Compound; Space group; Case; Theory; Calculated energy band gap [eV]; expt.
Ac3SnSe3; C2; -; HSE06 hybrid DFT; 0.50; -
orthorhombic NpTiO5; P222_1; -; r2SCAN+rVV10; 0.50; -
rhombohedral Ag2SeCl6; R-3; -; HSE06 hybrid DFT; 3.19; -
orthorhombic Cs2Si2O3S2; Cmc2_1; -; an optimally tuned hybrid with spin-orbit coupling; 6.57; -
tetragonal ordered Ba0.5Sr0.5F2; P4/mmm; -; HSE06 hybrid DFT; 8.53; -
CsCl-type RuGa; -; -; DFT (PBE); 0.00; -
LiAgO2; C2/m; -; DFT (PBEsol); 0.60; -
trigonal lithium fluorosilicate; P312; -; PBE0; 11.55; -
tetragonal Mn2Fe2NiIr3; P4mm; -; r2SCAN meta-GGA; 0.00; -
NaCuHfS3; Cmcm; -; HSE06 hybrid DFT; 1.57; NaCuHfS3 (Pnma): band gap 1.5 eV (powder, diffuse reflectance)
beta-tricarbon tetranitride; -; -; r2SCAN meta-GGA; 3.76; -
monoclinic Rb3As7; P2_1; -; DD-RSH-CAM with spin-orbit coupling; 2.41; -
orthorhombic Mg3PN; Imma; -; HSE06 hybrid DFT; 2.44; -
CsTl2BrF2; P63/mmc; -; HSE06 hybrid DFT; 3.65; -
orthorhombic barium dioxide; Cmcm; -; r2SCAN+rVV10; 3.04; -
elpasolite Rb2NaAlF6; Fm-3m; -; r2SCAN meta-GGA; 8.19; -
triclinic rubidium aluminium tungstate; P-1; -; HSE06 hybrid DFT; 5.61; -
CsPdThCl7; Pm; start: HSE06; GW (G0W0@HSE06); 4.31; -
rhombohedral barium silicofluoride; R-3m; start: r²SCAN; GW (G0W0@r2SCAN); 12.88; -
Si2O3(SO4); I-4c2; -; HSE06 hybrid DFT; 7.29; -
BaMn2Bi2; I4/mmm; -; r2SCAN meta-GGA; 0.50; -
Y2TaReN6; Pc; -; HSE06 hybrid DFT; 1.70; -
Li2In2GeSe6; Cc; -; G0W0 with spin-orbit coupling; 2.66; band gap 2.3 eV (powder)
monoclinic LiLa(CN2)2; P2_1/m; -; r2SCAN meta-GGA; 3.42; -
trigonal Rb2Se2O3; P-3m1; -; r2SCAN meta-GGA; 1.99; -
monoclinic Sr3Ga2P4; C2/c; -; HSE06 hybrid DFT; 1.76; -
monoclinic Rb2BaCaBr6; P2_1/c; -; r2SCAN+rVV10; 5.25; -
monoclinic iron sesquioxide; C2/m; -; r2SCANh; 2.63; Fe2O3 (hematite, R-3c): band gap 2.3 eV (298 K, n-type)
HfCoAs2; P-3m1; -; r2SCAN meta-GGA; 0.00; -
monoclinic LiTi2V2O6; C2/m; -; HSE06 hybrid DFT; 1.68; -
Ni3Ge2P; Cmcm; -; r2SCAN meta-GGA; 0.00; -
CaCl2-type CaBr2; Pnnm; -; DFT (PBE); 4.55; -